First-principles data

Formula  Space group  System  Functional  Remark  ΔEf [eV per atom]  measured
Ge1 Mo2 Si7 W2  P4mm, tetragonal  -  PET-OMat-S (machine-learned potential)  -  -0.35  -
Ge2 S5 Sc2  -  free-standing 2D crystal  PET-MAD-S 1.6 (machine-learned potential)  -  -1.27  -
Al2 Ga2 Sr1  P-3m1, trigonal  -  PBE  -  -0.17  -
As1 F1 Hg2  P3m1, trigonal  -  SevenNet-0 (machine-learned potential)  -  -0.41  -
Cu2 Mg1 O3  Cmc21, orthorhombic  -  PBE  -  -1.12  -
In2 Te6 Zn3  P3m1, trigonal  -  PBE+D3  doubtful: it includes the strain energy of another functional's geometry  -0.44  -
Hf5VC4  P-3m1  -  PBEsol  -  -0.67  -
Co1 Fe1 Mn2 Ti2 V2  P4mm, tetragonal  -  SevenNet-0 (machine-learned potential)  -  -0.33  -
AlB2N2P  Imm2  -  r²SCAN  doubtful: it includes the strain energy of another functional's geometry  -0.73  -
ordered Sc0.5In0.5N  C2/m, monoclinic  -  PET-OMAD-S (machine-learned potential)  -  -0.91  -
Si3C2Ge  P3m1  -  revTPSS  doubtful: it includes the strain energy of another functional's geometry  -0.04  -
NaLiTa2O6  R3  -  MACE-MPA-0 (machine-learned potential)  -  -2.81  -
NaRu3Si2  P6/mmm  -  PBEsol  -  -0.01  -
Hf1 O6 Ti1 Zr1  P3m1, trigonal  -  MACE-MPA-0 (machine-learned potential)  -  -3.34  -
wurtzite indium(III) antimonide  P63mc, hexagonal  -  PET-OMat-S (machine-learned potential)  -  -0.11  InSb (zincblende, F-43m): formation enthalpy = -30.5 kJ/mol, or -0.158 eV/atom (300 K)
Al3 Ga3 N4 P2  Cm, monoclinic  -  PBEsol  -  -0.70  -
Nb2 Pt1 Se8 Sn1  P3m1, trigonal  -  PBE  doubtful: it includes the strain energy of another functional's geometry  -0.54  -
C2 Si1 Ta1  P-4m2, tetragonal  -  RPBE  -  0.17  -
InAlN2  Pna21  -  PBEsol+D3(BJ)  doubtful: it includes the strain energy of another functional's geometry  -0.94  -
ordered Ge1.5Si0.5C  P63/mmc, hexagonal  -  PBEsol  -  0.84  -
SiS2  Pa-3  -  PBE+D3  doubtful: it includes the strain energy of another functional's geometry  -0.27  SiS2 (Ibam): formation enthalpy = -250 kJ/mol, or -0.88 eV/atom (298 K, thermochemical tables)
Nb2 Se6 Zn1  P42/mnm, tetragonal  -  PBEsol  doubtful: it includes the strain energy of another functional's geometry  -0.48  -
BaCaSn2O6  P4/mmm  -  PBE  doubtful: it includes the strain energy of another functional's geometry  -2.19  -
SiO2  Fddd  -  r²SCAN  doubtful: it includes the strain energy of another functional's geometry  -3.04  SiO2 (amorphous): formation enthalpy = -903.49 kJ/mol, or -3.1213 eV/atom (298.15 K)
ordered Si0.5Sn0.5  C2/c, monoclinic  -  PBE  -  0.11  -
niobium disilicide  Cmcm, orthorhombic  -  r2SCAN+SOC  doubtful: it includes the strain energy of another functional's geometry  -0.40  NbSi2 (hexagonal, P6222): formation enthalpy = -138.1 kJ/mol (298 K)
Ge1 N2 Zr1  R-3m, rhombohedral  -  MACE-MPA-0 (machine-learned potential)  -  -0.48  -
Al2 B4 N3 P1 Sb2  Pm, monoclinic  -  MACE-MPA-0 (machine-learned potential)  -  -0.23  -
Co1 Fe5 Ni1 Pt1  P4/mmm, tetragonal  -  r²SCAN  doubtful: it includes the strain energy of another functional's geometry  -0.08  -
Cu1 K1 S3 Th1  Cmcm, orthorhombic  -  r²SCAN  -  -1.71  -
K1 O12 Sr3 V4  P2, monoclinic  -  PBE+U  -  -2.77  -
N8 Si1 Zr5  I-4, tetragonal  -  PET-MAD-S 1.6 (machine-learned potential)  -  -1.56  -